At the DFT (PBEsol) level, Ga4Al3PAs6 (space group #160) (uniaxial [0001] strain of -1.5%) shows a calculated band gap of 0.86 eV.
At the PET-MAD-S 1.6 (machine-learned potential) level, K4SeS5 (space group #8) shows a bulk modulus of 19 GPa.
At the MACE-MPA-0 (machine-learned potential) level, In5P2Bi3 (space group I-4m2) shows an elastic constant C44 of 14.32 GPa, a Poisson's ratio (Hill average) of 0.381, a longitudinal speed of sound in a polycrystal of 3.006 km/s, a transverse speed of sound in a polycrystal of 1.318 km/s and an elastic Debye temperature of 136.6 K.
At the hybrid DFT (HSE06) level, Hf3TaN (space group #221) shows a formation energy of -0.72 eV/atom.
At the DFT (PBEsol) level, dhcp Pd (uniaxial [11-20] strain of +0.8%) shows a density of states within about 0.2 eV of the Fermi level of 2.157 states/eV per atom, a mean Fermi velocity of 2.384 10⁵ m/s, an energy relative to the unstrained cell of 0.417 meV/atom and a uniaxial stress, positive in tension of 1.014 GPa.
According to BEEF-vdW, HfSeTe (space group #156) (under an applied pressure of 6 GPa) has a volume of 24.9 Å³/atom.
At the DFT-LDA level, Mg3InAlS6 (space group #160) shows a volume of 21.4 Å³/atom.
At the hybrid DFT (HSE06) level, Ir7In (space group #225) shows a calculated band gap of 0.00 eV.
At the PBEsol+DMFT level, W3Ru (space group #223) shows a largest lasting moment of a d shell in the paramagnet of 0.144 μB, a largest instantaneous moment of a d shell of 1.562 μB and a mass enhancement of the quasiparticles of 1.056.
At the DFT (PBEsol) level, AlSe (space group #225) shows a volume of 19.7 Å³/atom.
At the DFT (PBEsol) level, VPdNi2Ge2 (space group P4mm) shows a lowest optical phonon at the zone centre (negative if imaginary) of 97.83 cm⁻¹.
At the DFT-LDA level, BaIrF6 (space group R-3m) shows a density of states within about 0.2 eV of the Fermi level of 0.940 states/eV per atom, a spin polarisation near the Fermi level of -94.08 %, a largest spin moment on one atom of 0.676 μB, a shear modulus (Hill average) of 29.84 GPa, a Young's modulus (Hill average) of 81.08 GPa and an elastic constant C11 of 150.9 GPa.
According to PBEsol+DMFT, Zr3V3SiAs2 (space group #189) (lattice fixed to that of Zr3Ti3SiAs2) has a largest lasting moment of a d shell in the paramagnet of 1.066 μB, a largest instantaneous moment of a d shell of 2.161 μB and a mass enhancement of the quasiparticles of 1.922.
At the DFT (r2SCAN) level, VGeSb (space group #107) (lattice fixed to that of VGeAs) shows a mean distance to the nearest neighbour of 2.600 Å and a mean distance from the Sb site to its 10 nearest neighbours of 2.718 Å.
According to r²SCAN+rVV10, Mg3ZrTi2N6 (space group #12) (remark: doubtful: it includes the strain energy of another functional's geometry) has a formation energy of -1.66 eV/atom.
At the vdW-DF level, Ga4Si3GeTe4 (space group #8) shows an energy of mixing from GaGeTe and GaSiTe in the R-3m structure of 3.466 meV/atom.
At the r²SCAN+rVV10 level, V2S3Se (space group #6) shows a density of 4.189 g/cm³, a mean distance to the nearest neighbour of 2.354 Å, a lattice constant a of 5.800 Å, a lattice constant b of 3.255 Å, a lattice constant c of 5.817 Å and a β of the conventional cell of 90.08 °.
At the WC level, AlB2-type VB2 (remark: doubtful: it includes the strain energy of another functional's geometry) shows a formation energy of -0.81 eV/atom. As measured, it has a formation enthalpy of -48.7 kcal/mol, or -0.704 eV/atom (298 K).
At the DFT (PBEsol) level, Sr2MnZnO2Se2 (space group #8) shows a largest spin moment on one atom of 3.578 μB.
At the PET-MAD-S 1.6 (machine-learned potential) level, wurtzite ZnS (space group #186) (uniaxial [11-20] strain of +2.4%) shows a volume of 19.8 Å³/atom. Measurements on unstrained ZnS (P63mc) find a volume of 19.81 Å³/atom (diffraction).
According to optPBE-vdW, Cd2Hg3Zn3S8 (space group #156) has a calculated band gap of 0.22 eV.
According to optB88-vdW, YRu2P2 (space group #139) (lattice fixed to that of ScRu2P2) has a calculated band gap of 0.00 eV.
At the TASK level, Hf3S5Se (space group #8) shows a calculated smallest direct gap of 1.874 eV. As measured, Hf3S5Se (alloy, P-3m1) has a band gap of 1.73 eV (300 K, optical absorption edge).
At the DFT (PBEsol) level, HfNiCu (space group #107) shows a lowest optical phonon at the zone centre (negative if imaginary) of 169.3 cm⁻¹.
At the DFT (r2SCAN) level, Cu2ZnSnSe2Te2 (space group #42) (remark: without LO-TO splitting) shows a highest zone-center phonon frequency of 207 cm-1.
At the hybrid DFT (HSE06) level, MgBeZn2S4 (space group #156) shows a formation energy of -1.11 eV/atom.
According to DFT (PBEsol), Mo5W3 (space group P4/mmm) has a volume of 15.5 Å³/atom.
According to PET-OMat-S (machine-learned potential), Mo2Ru3Ni (space group P-6m2) has a lowest optical phonon at the zone centre (negative if imaginary) of 63.92 cm⁻¹.
At the TASK level, RbAuO2 (space group #12) (lattice fixed to that of KAuO2) shows a median energy of the optical transitions of 7.724 eV.
According to vdW-DF-cx, Sc6WO12 (space group #148) has a calculated band gap of 3.22 eV.
According to hybrid DFT (HSE06), Ba3PtAu2As3 (space group #155) has a volume of 27.1 Å³/atom.
According to DD-RSH-CAM, ZrGeC2 (space group #156) has a calculated band gap of 1.83 eV.